First-principles data

When C12H26N6O8 [P-1] is calculated with r2SCAN+rVV10 (remark: has imaginary modes; without LO-TO splitting), the highest Γ-point phonon frequency is 3573 1/cm.

We ran r2SCAN on strontium hexaaluminate [P63/mmc] (remark: has imaginary modes; without LO-TO splitting) and found that its highest Γ-point phonon frequency is 886 1/cm.

When BaCa2Ti2H14 [I4/mmm] is calculated with r2SCAN (remark: without LO-TO splitting), the highest Γ-point phonon frequency is 1508 1/cm.

When magnesium metagermanate [P21/m] is calculated with r2SCAN+rVV10 (remark: without LO-TO splitting), the highest Γ-point phonon frequency is 878 1/cm. Experimentally, MgGeO3 (R-3) has a highest zone-centre phonon of 719 cm⁻¹ (powder, 293 K, Raman spectroscopy).

We ran r2SCAN on Cu2HgGeSeS3 [Cm] (remark: without LO-TO splitting) and found that its highest Γ-point phonon frequency is 362 1/cm.

When Ca2Al(SO4)2ClF2·4H2O [I4/m] is calculated with r2SCAN (remark: without LO-TO splitting), the highest Γ-point phonon frequency is 3500 1/cm.

We ran r2SCAN on HfTeO5 [C2/c] (remark: without LO-TO splitting) and found that its highest Γ-point phonon frequency is 894 1/cm.

When Na6OSe2 [P-3m1] is calculated with r2SCAN (remark: has imaginary modes; without LO-TO splitting), the highest Γ-point phonon frequency is 401 1/cm.